Computed values

DFT-PBEsol run on tantalum tetratelluride (C2/c), Al atom occupying a Ta lattice site, 1/6 substitution finished: unit-cell edge length a = 9.234 Å, b-axis lattice constant = 9.195 Å, unit-cell parameter c = 6.855 Å, doped-site bond distance d_avg, averaged over the 8 nearest neighbours = 2.908 Å, atomic volume change ΔΩ/Ω_0 = 1.183 %
DFT-PBEsol run on Ti₂Co₂Cu (P4/mbm), (100) surface, film thickness 10.0 Å finished: near-Fermi-level density of states (DOS, window half-width ≈ 0.2 eV) = 0.966 states/eV per atom
DFT-PBEsol run on BaGa₅, (101̄0)-oriented film, ~8 Å thick, outermost Ga replaced by Al finished: mean nearest-neighbour (NN) spacing = 2.769 Å, distance between the outermost atomic planes = 6.390 Å, minimum distance d_min from a substitution site to any atom in the rest of the slab = 2.602 Å
WC run on LiSrBi (Pnma), (100) surface, film thickness 8.1 Å finished: ionization energy = 3.6 eV
DFT-r2SCAN run on TiAu2 (I4/mmm), Mg substituting for Au, 10% Mg finished: near-Fermi-level density of states (DOS, window half-width ≈ 0.4 eV) = 0.568 states/eV per atom, DOS spin polarization near E_F = 48.93 %, total spin moment m_s of the cell = 3.434 μB, largest local magnetic moment (spin contribution) = 0.770 μB
DFT-PBEsol run on Ta7Cu6 (R-3m) finished: near-Fermi-level density of states (DOS, window half-width ≈ 0.4 eV) = 0.769 states/eV per atom
DFT-PBEsol run on Ta₃NbAu₈ (Immm) finished: near-Fermi-level density of states (DOS, window half-width ≈ 0.4 eV) = 0.347 states/eV per atom, Hill shear modulus = 73.75 GPa, Hill-averaged Young's modulus = 198.6 GPa, largest normal-mode wavenumber at the simulation cell's Brillouin-zone center = 193.8 cm⁻¹, ΔH_mix relative to NbAu₂ (P6/mmm) and TaAu₂ (P6/mmm) = -1.218 meV/atom, Poisson's ratio (Voigt–Reuss–Hill average) = 0.346
DFT-r2SCAN run on MnFe5Pd2 (Pmmm), neutral Fe vacancy (next to 10 Fe and 4 Pd), 32-atom cell, from the pure elements finished: ΔE_f = 1.4 eV
DFT-HSE06 run on Pt2Pd2Ni5 (C2/m) (remark: doubtful: it includes the strain energy of another functional's geometry) finished: formation energy = -0.2 eV atom⁻¹
DFT (LDA) run on In₂Ga₂N₃As (R3m), Pb atom occupying an In lattice site (4-fold site), 1/8 substitution finished: near-Fermi-level density of states (DOS, window half-width ≈ 0.4 eV) = 0.127 states/eV per atom
DFT-HSE06 run on strontium metatantalate (C2/m) finished: cell volume per atom = 15 Å^3/atom; vs experiment: SrTa2O6 (Pnma): volume = 13.12 Å³/atom (diffraction)
PBEsol+DMFT run on Sr3Al2MoO9 (P-3m1), neutral Mo-on-Al antisite, 45-atom cell finished: maximum dynamically screened moment of a d shell in the paramagnetic state = 0.943 μB, maximum instantaneous local moment of a d shell = 1.806 μB
DFT-HSE06 run on Hf₂CSi (P6₃/mmc), neutral missing Hf atom, vs. pure elements, 32 atoms/cell (remark: doubtful: it includes the strain energy of another functional's geometry) finished: ΔE_f = 5.1 eV
DFT-r2SCAN run on SrCu2O2 (I41/amd), Nb substituting for Sr, 1 in 6 finished: doped-site bond distance d_avg, averaged over the 6 nearest neighbours = 2.019 Å, atomic volume change ΔΩ/Ω_0 = 1.415 %
r2SCAN+D3(BJ) run on Bi2STeI2 (Pm) finished: cell volume per atom = 37 Å^3/atom
r2SCAN+rVV10 run on hexagonal GeSb4Te7 (P-3m1), Sc substituting for Sb (site 1 of 2), 1 in 12 (remark: doubtful) finished: energy of substitution = -3.1 eV
HSEsol run on H₃OBr (R3m) finished: computed min. direct gap = 5.599 eV, reciprocal of the direction-averaged inverse hole effective mass = 1.440 m0
DFT-HSE06 run on Zr₂TaFe (P4mm) finished: magnetic moment = 0.4 μB/atom
BLYP run on Ag₇Zn₂Ga₂ (Imm2), (010) surface, film thickness 17.6 Å finished: vacuum work function = 3.8 eV
DFT-PBEsol run on PtCuAl (P3̄m1), (112̄0) surface, film thickness 6.4 Å (remark: doubtful) finished: near-Fermi-level density of states (DOS, window half-width ≈ 0.2 eV) = 0.421 states/eV per atom
DFT-HSE06 run on pyroxene-type iron metagermanate, (001) surface, film thickness 7.5 Å finished: magnetic moment = 0.8 μB/atom
optB88-vdW run on Ba₄SeTe₃ (Pmmm), P atom occupying a Te lattice site (site 2 of 2), 1/12 substitution finished: total spin moment m_s of the cell = 1 μB, largest local magnetic moment (spin contribution) = 0.548 μB
DFT-HSE06 run on Ca2CuGe2 (C2/m) finished: computed VBM–CBM gap = 0.0 eV
HSE12s run on MgYbGa4 (P-6m2) finished: computed VBM–CBM gap = 0.0 eV